First-principles data

Calculations on antifluorite GeMg$_{2}$ (No. 225) with r2SCAN yield an electron effective mass of 0.24 electron masses. In the lab, GeMg2 (Fm-3m) shows an electron mass of 0.18 m_e (density-of-states).

With PBE, we obtain for ordered CdS$_{0.75}$Se$_{0.25}$ (No. 8) a volume of 27.0 Å³ per atom.

With PBE, we obtain for SnRuSr2O6 (#123) (at 8 GPa) (remark: not the ground state) a lattice constant a of 3.954 Å, a lattice constant c of 8.061 Å, a density of 6.468 g/cm³, a mean distance to the nearest neighbour of 2.139 Å, a shortest distance from O to its first shell of neighbours of 1.977 Å and a longest distance from O to its first shell of neighbours of 2.046 Å.

With LDA, we obtain for ordered In$_{0.5}$Ga$_{0.5}$Sb (No. 156) (-1% biaxial strain in the (10-10) plane) (remark: without LO-TO splitting) a highest zone-center phonon of 215 cm⁻¹.

Calculations on Cd$_{2}$SSe$_{2}$Zn (No. 119) with SevenNet-l3i5 (machine-learned potential) yield a bulk modulus of 51 GPa.

Calculations on ZrPbSi3Ge5 (P1) with MS2 (remark: doubtful: it includes the strain energy of another functional's geometry) yield a formation energy of 0.21 eV per atom.

With r2SCAN, we obtain for GeFe2O4 (Fd-3m) (at 12 GPa) a density of states within about 0.4 eV of the Fermi level of 0.381 states/eV per atom, a spin polarisation near the Fermi level of -99.61 % and a largest spin moment on one atom of 3.441 μB. Experimentally, GeFe2O4 (Fd-3m) at ambient pressure has an ordered moment of 4.05 μB (for Fe, 1.8 K, neutron powder diffraction).

With PBE, we obtain for Cu$_{7}$In$_{3}$ intermetallic (No. 5) (+2% uniaxial strain along [010], other dimensions held) a density of states within about 0.2 eV of the Fermi level of 0.273 states/eV per atom and an energy relative to the unstrained cell of 1.211 meV/atom.

Calculations on PbSnBi$_{2}$ intermetallic (No. 156) (-0.75% biaxial strain in the (0001) plane) with MS2 yield a computed band gap of 0.00 eV.

With AM05, we obtain for ordered Hf$_{0.25}$Ti$_{0.75}$O$_{2}$ (No. 71) (+2.25% biaxial strain in the (001) plane) a volume of 11.3 Å³ per atom.

With PBE0@PBE, we obtain for ordered Sn$_{0.75}$Ge$_{0.25}$O$_{2}$ (No. 47) a computed band gap of 3.30 eV.

With MACE-MPA-0 (machine-learned potential), we obtain for HfTa$_{3}$O$_{8}$ (hafnium tantalum oxide) (No. 65) (remark: without LO-TO splitting) a highest zone-center phonon of 592 cm⁻¹.

With PBE, we obtain for C11b Ni$_{2}$Ta (at 9 GPa) a density of states within about 0.2 eV of the Fermi level of 0.439 states/eV per atom, a mean Fermi velocity of 4.193 10⁵ m/s, a Drude plasma energy (mean over directions) of 4.252 eV, a Drude plasma energy (in the basal plane) of 4.405 eV, a Drude plasma energy (along c) of 3.929 eV and a resistivity times mean free path, ρλ (mean over directions) of 12.92 10⁻¹⁶ Ω m².

With PBEsol, we obtain for Re2RuPtSi2 (Pmn21) a volume of 13.6 Å³ per atom.

Calculations on Pb$_{3}$ZrTi$_{2}$O$_{9}$ (lead zirconium titanium oxide) (No. 99) (+2% biaxial strain in the (001) plane) with PBE yield an electron effective mass of 0.84 electron masses.

Calculations on luzonite-type In$_{0.75}$Ga$_{0.25}$As (No. 215) (+1.5% biaxial strain in the (001) plane) with PBE yield a volume of 28.7 Å³ per atom.

Calculations on FeGa3 (P42/mnm) with LAK yield an electron effective mass of 0.97 electron masses.

With MS2, we obtain for Sr$_{2}$HfSnO$_{6}$ (strontium hafnium tin oxide) (No. 127) (remark: doubtful) a hole mass (harmonic mean over directions) of 1.859 m_e.

With PBEsol, we obtain for B$_{7}$N$_{6}$P (No. 119) (+2.25% biaxial strain in the (001) plane) a strain normal to the (001) plane of -1.281 %.

With r2SCAN+rVV10, we obtain for PbZrN$_{2}$ (lead zirconium nitride) (No. 156) (at 6 GPa) a computed band gap of 0.75 eV.

With PBEsol, we obtain for a 2D slab of MoSeTe a lowest optical phonon at the zone centre (negative if imaginary) of 87.69 cm⁻¹.

With PBE, we obtain for ordered Sn$_{0.375}$Ge$_{0.375}$Si$_{0.25}$ (No. 156) (-1% biaxial strain in the (11-20) plane) a computed band gap of 0.00 eV.

Calculations on infinite-layer CaCuO$_{2}$ with PET-OMat-S (machine-learned potential) yield a volume of 12.0 Å³ per atom.

Calculations on AlAs$_{2}$In$_{2}$P (No. 8) (+1.6% uniaxial strain along [010], other dimensions held) with LDA yield a mean distance to the nearest neighbour of 2.449 Å, a shortest distance from Al to its first shell of neighbours of 2.351 Å and a longest distance from Al to its first shell of neighbours of 2.478 Å.